Formula, Space group, Case, Method, Computed band gap [eV], experimental value
zincochromite (zinc chromite), -, using the r2SCAN+U-optimized structure, CAM-B3LYP, 8.05, -
Pb3Bi2S6, Cmcm, -, HSEsol, 1.04, -
rock-salt sodium bromide, -, -, HSE, 5.30, band gap 7.1 eV
thallium sesquioxide, "Ia-3, No. 206", r2SCAN-optimized structure, HISS, 0.92, band gap 1.6 eV (avicennite)
rock-salt SrTe, Fm-3m, on the r2SCAN+rVV10 structure, DD-r2SCANH with spin-orbit coupling, 2.74, smallest direct gap 3.6 eV (optical spectroscopy)
tetragonal calcium tungsten oxide, -, -, revPBE+D3, 4.13, -
1T-titanium(IV) selenide, -, -, r2SCAN0, 0.89, "band gap 0.08 eV (1T, normal (undistorted) phase, single crystal, ARPES)"
half-Heusler HfPdSn, F-43m, -, OFR2, 0.47, -
vacancy-ordered double perovskite rubidium hexabromostannate(IV), -, structure from r2SCAN with the rVV10 vdW correction, "G₀W₀@r2SCAN, plus r2SCAN's shift by spin-orbit coupling", 3.42, -
calcite-type vanadium(III) borate, "R-3c, No. 167", using the r2SCAN+U-optimized structure, HSE, 2.82, -
K2S, Fm-3m, -, B3LYP, 3.56, -
rock-salt ytterbium(II) selenide, "Fm-3m, No. 225", -, PBE0, 1.95, band gap 1.45 eV (upper end of a quoted experimental range)
K2ZnSn2Se6, "P4/ncc, No. 130", -, HSE06+D3, 2.53, K2ZnSn2Se6 (tetragonal): band gap 1.71 eV
Ba4Ge3S9Cl2, "P63, No. 173", -, LDA, 2.42, band gap 2.91 eV (hexagonal)
tetragonal CsPb2Br5, "I4/mcm, No. 140", -, rVV10, 2.90, "optical gap 3.54 eV (tetragonal layered, powder, solid-state electronic absorption)"
skutterudite iridium triantimonide, -, -, "HSE06, corrected for spin-orbit coupling", 0.75, -
cubic silicon diarsenide, -, -, r2SCAN+rVV10, 0.00, -
monoclinic thallium gallium selenide, "C2/c, No. 15", structure from r2SCAN with the rVV10 vdW correction, G₀W₀@HSE06, 2.43, "band gap 1.95 eV (monoclinic, indirect)"
Ba2HgS5, Pnma, -, r2SCAN0, 3.60, -
Rb3Sb2Br9, "P-3m1, No. 164", structure from r2SCAN with the rVV10 vdW correction, an optimally tuned hybrid with spin-orbit coupling, 2.97, optical gap 2.48 eV
manganese germanium diarsenide, "I-42d, No. 122", -, vdW-DF2, 0.30, -
vanadium(III) oxide chloride, "Pmmn, No. 59", using the Hubbard-U-corrected r2SCAN-rVV10 structure, G₀W₀@HSE06 with spin-orbit coupling, 3.57, "band gap 2.0 eV (orthorhombic layered oxyhalide (FeOCl type), optical absorption)"
rock-salt barium monoselenide, -, structure from r2SCAN with the rVV10 vdW correction, an optimally tuned hybrid with spin-orbit coupling, 3.45, "band gap 3.42 eV (NaCl structure, 2 K, indirect, X-Gamma)"
K2Sn2S5, "C2/c, No. 15", structure from r2SCAN with the rVV10 vdW correction, GLLB-SC, 2.87, band gap 2.36 eV (monoclinic)